Computed values

According to GGA-PBEsol, Co$_3$IrSi$_4$ (space group Pm, No. 6) has a net magnetic moment μ of 0.05 μ_B/atom.
At the GGA-PBEsol level, MnP-type nickel germanide (uniaxial strain ∥ [100]: +0.8%) shows a maximum first-shell Ge–neighbour separation r$_{max}$ of 2.488 Å.
According to GGA-PBE, FeCoB (space group Fmmm) has a net magnetic moment μ of 1.04 μ_B/atom.
At the PBE+U level, melilite-type V$_2$ZnNa$_2$O$_7$ shows a cell volume per atom of 15.3 A^3/atom.
According to PW91, a 2D slab of CoBrCl (+1.5% in-plane biaxial strain) has a valence band maximum below the vacuum level of 6.23 eV.
According to PET-OMat-S (machine-learned potential), AlGa$_2$As$_3$ (space group P3m1, No. 156) has a cell volume per atom of 23.7 A^3/atom.
According to r²SCAN, rutile-type silica has a cell volume per atom of 7.8 A^3/atom. Experiment gives SiO2 (P42/mnm) a volume of 7.75 Å³/atom (diffraction).
At the HSE06@PBE level, YSiGeNbS$_8$ (space group I-4m2, No. 119) ((001) biaxial strain, ε = -3%) shows a calculated band gap of 1.88 eV.
At the GGA-PBE level, Sc$_2$CdS$_4$ (space group I-4, No. 82) (remark: without LO-TO splitting) shows a maximum zone-center phonon frequency (no LO-TO splitting) of 339 1/cm.
At the GGA-PBE level, AlGaSc$_2$N$_4$ (space group R3m, No. 160) (at 9 GPa) shows a direction-averaged hole mass m$_h$ (harmonic mean) of 0.671 m0.
At the GGA-PBE level, wurtzite AlN (space group P63mc) shows a cell volume per atom of 10.6 A^3/atom. In the lab, it shows a volume of 10.43 Å³/atom (diffraction).
According to LDA, InBi (space group P63/mmc) has an avg. Fermi velocity v$_F$ of 8.562 10⁵ m/s and a total energy with respect to the P4/nmm structure of 65.34 meV atom⁻¹.
According to GGA-PBEsol, H2CdGeO4 (space group Pm) has a calculated band gap of 1.35 eV.
According to r²SCAN, MnRu$_2$Sr$_3$O$_9$ (space group P6$_3$mc, No. 186) has a largest atomic spin magnetic moment of 3.990 μ_B.
According to RPBE, ordered ZnS$_{0.5}$Se$_{0.5}$ (space group P3m1, No. 156) has a calculated band gap of 1.40 eV.
According to GGA-PBE, W (tungsten) (space group Im-3m, No. 229) has a cell volume per atom of 16.1 A^3/atom. In the lab, it shows a volume of 15.85 Å³/atom (298 K, diffraction).